C6H17BClN (P21): calculated and measured properties

Volume: measured: 8.33 Å³/atom (150 K, diffraction) | calculated: r²SCAN+rVV10 7.78 Å³/atom